1. VSn3S8, freestanding sheet, biaxial in-plane strain ε = +3%: rSCAN (remark: doubtful: the cells may be in different spin or electronic states, so their differences needn't come from the stated change) magnetic moment 0.09 Bohr magnetons per atom
2. rhombohedral Cd2SSe [R3m]: revPBE calculated smallest valence-to-conduction band gap at the same k-point 0.857 eV
3. CrI3, freestanding sheet: DFT (PBE) (remark: doubtful: it includes the strain energy of another functional's geometry) formation energy from the elements -0.58 eV atom⁻¹
4. LaAgSTe [P21/c], -0.8% biaxial strain in the (010) plane: DFT (PBE) energy difference ΔE with respect to the unstrained lattice 0.966 meV atom⁻¹, avg. in-plane stress (+ = tension) -0.723 GPa
5. hexagonal LiIO3 [P63]: DFT (PBE) a-axis lattice constant 5.521 Å, lattice parameter c 5.279 Å, density 4.333 g/cm^3, avg. NN distance r_NN 1.886 Å, distance from iodine to the closest atom in its first coordination shell 1.836 Å, largest I–ligand distance in the first coordination shell 1.836 Å [lab value: a = 5.481 Å, density = 4.5 g/cm³ (point group 6)]
6. monoclinic BaBi2Co2O7 [C2]: PBE+U average volume per atom 18.0 Å³/atom
7. rock-salt TlCl: PET-OMAD-S (machine-learned potential) (remark: without LO-TO splitting) top zone-centre optical mode 79 cm-1 [lab value: TlCl (Pm-3m): zone-centre TO phonon = 63 cm⁻¹ (infrared reflectivity oscillator fit)]
8. H2HgSnO4 [Pmc21], +2% biaxial strain in the (001) plane: SevenNet-0 (machine-learned potential) average volume per atom 11.7 Å³/atom
9. YBCO (YBa2Cu3O7), -3% biaxial strain in the (010) plane: DFT (PBEsol) average volume per atom 12.5 Å³/atom [lab value: unstrained YBa2Cu3O7 (Pmmm): volume = 13.24 Å³/atom (diffraction)]
10. NbWTe4 [P-6m2]: DFT (LDA) (remark: doubtful: it includes the strain energy of another functional's geometry) formation energy from the elements -0.26 eV atom⁻¹
11. monoclinic YInN2 [C2/m]: DFT (PBEsol) average volume per atom 13.5 Å³/atom
12. rhombohedral TiHfCN [R3m], ε_[0001] = -1.5%, uniaxial: DFT (PBEsol) average strain perpendicular to the loading direction 0.350 %
13. orthorhombic NaCr2O4 [Pnma]: PBE+U largest local spin magnetic moment μ_spin 2.880 Bohr magnetons
14. Zr4PtZn [C2/m], +3% uniaxial strain along [100], other dimensions held: DFT (PBEsol) avg. NN distance r_NN 2.897 Å, distance from zirconium to the closest atom in its first coordination shell 2.894 Å, largest Zr–ligand distance in the first coordination shell 3.827 Å
15. pyrite-type MgTe2 [Pa-3], biaxially strained by +1.5% in the (111) plane, cell otherwise fixed: DFT (LDA) energy difference ΔE with respect to the unstrained lattice 4.136 meV atom⁻¹, avg. in-plane stress (+ = tension) 1.516 GPa
16. rhombohedral SnSi4C5 [R3m], under an applied pressure of 9 GPa: DFT (r2SCAN) calculated smallest valence-to-conduction band gap at the same k-point 2.999 eV
17. IrCo2 [P-3m1], +1.2% uniaxial strain along [0001]: DFT (LDA) (remark: not the ground state) DOS near E_F (about ±0.2 eV) 1.417 states/eV per atom, average Fermi velocity 3.076 10⁵ m/s, spin polarization around the Fermi energy -10.17 %, largest local spin magnetic moment μ_spin 1.392 Bohr magnetons, energy difference ΔE with respect to the unstrained lattice 2.313 meV atom⁻¹, uniaxial stress (tension positive) 5.520 GPa
18. GaTaCGe [R3m], on the lattice of GaVCGe: DFT (PBEsol) avg. NN distance r_NN 2.041 Å, mean first-shell distance at the Ta site 1.943 Å
19. hexagonal HgGa5 [P-6m2]: DFT (LDA) average volume per atom 18.3 Å³/atom
20. MoSeS [C2/m], +2% biaxial strain in the (100) plane, other dimensions held: PBE+D3(BJ) (remark: doubtful) CBM effective mass 0.70 mₑ
21. monoclinic NaLiI2O6 [Pc]: DFT (PBEsol) directionally averaged hole effective mass (harmonic mean) 1.520 mₑ
22. monoclinic SnSSe [Cc], ε_[010] = -1.6%, uniaxial: DFT (r2SCAN) CBM effective mass 0.31 mₑ
23. Ga2AlInSe6 [Cm]: DFT (PBE) average volume per atom 26.7 Å³/atom
24. tetragonal MgHgZn2Te4 [P-4m2]: PBE+D3(BJ) CBM effective mass 0.08 mₑ
25. AgBiS2 [R-3m]: HSE06@PBE calculated bandgap 1.18 eV [lab value: AgBiS2 (phase not stated): band gap = 0.9 eV (reflectivity)]
26. tetragonal Sr2ZrSnO6 [P4/m], under biaxial strain of +1% in the (001) plane: AM05 CBM effective mass 0.44 mₑ
27. orthorhombic InGaSe2 [I222], ε_[010] = +0.5%, uniaxial: MACE-MPA-0 (machine-learned potential) energy difference ΔE with respect to the unstrained lattice 0.077 meV atom⁻¹, uniaxial stress (tension positive) 0.182 GPa
28. trigonal CsAg3O2 [P-3m1], under biaxial strain of +0.8% in the (0001) plane: HSE06@PBE calculated bandgap 2.55 eV
29. tetragonal KLaRu2O6 [P4/mmm]: DFT (PBE) (remark: doubtful) spin polarization around the Fermi energy 12.68 %, largest local spin magnetic moment μ_spin 0.337 Bohr magnetons
30. monoclinic PbCdS2 [Cm], ε_[001] = -1.5%, uniaxial: DFT (PBE) average volume per atom 23.7 Å³/atom
31. monoclinic CsH2PO3Te [Cm]: DFT (LDA) (remark: doubtful) directionally averaged hole effective mass (harmonic mean) 1.723 mₑ
32. trigonal CuPbAl2S5 [P3m1]: LAK DOS near E_F (about ±0.2 eV) 0.527 states/eV per atom